First-principles data

| compound | space group | system | theory | remark | result | experiment |
|---|---|---|---|---|---|---|
| SmCo2Ge2 | I4/mmm | -1.6% biaxial strain in the (001) plane | PBEsol | - | atomic volume 16 Å³ per atom | - |
| CdTe2 | Pa-3 | - | MACE-MPA-0+D3(BJ) (machine-learned potential) | - | E_form -0.2 eV atom⁻¹ | - |
| TaSbO5 | Cmcm | - | PBE | - | atomic volume 14 Å³ per atom | - |
| Cd4S2TeSe | P4mm | - | LDA | - | density of states at the Fermi level 0.128 states/eV per atom | - |
| Hf5TiN6 | C2/m | - | PBEsol | - | E_form -2.0 eV atom⁻¹ | - |
| K5SnAs3 | P2_1/c | - | PBEsol | - | lattice parameter a 9.194 Å; cell length b 8.253 Å; unit-cell parameter c 17.73 Å; density 3.105 g cm⁻³; average nearest-neighbor distance 3.019 Å; angle β between the conventional lattice vectors a and c 121.0 degrees | a = 9.219 Å (single crystal, 293 K, single-crystal X-ray diffraction, on the paper's own axes) |
| barium chloride | P-3m1 | - | PET-OMAD-S+D3(BJ) (machine-learned potential) | - | atomic volume 35 Å³ per atom | BaCl2 (Fm-3m): volume 32.95 Å³/atom (diffraction) |
| Mo3Se5S | - | atomically thin sheet, +0.75% biaxial strain in its plane | CHGNet 0.3.0+D3(BJ) (machine-learned potential) | - | energy relative to the unstrained structure 1.399 meV atom⁻¹; avg. in-plane σ_2D (tension > 0) 1.000 N/m | - |
| ZrTi7N8 | P2/m | +1.2% uniaxial strain along [001] | PBEsol | - | atomic volume 10 Å³ per atom | - |
| Li2Zn3Te4 | P-43m | +1.6% biaxial strain in the (111) plane | PET-MAD-S 1.6 (machine-learned potential) | - | energy relative to the unstrained structure 2.963 meV atom⁻¹; mean in-plane stress σ_∥ (positive = tensile) 1.098 GPa | - |
| TiVC2 | R-3m | - | PBEsol | doubtful: it includes the strain energy of another functional's geometry | E_form -0.8 eV atom⁻¹ | - |
| GeSi5 | P3m1 | +2.25% biaxial strain in the (0001) plane | LDA | without LO-TO splitting | top zone-centre optical mode 491 cm⁻¹ | - |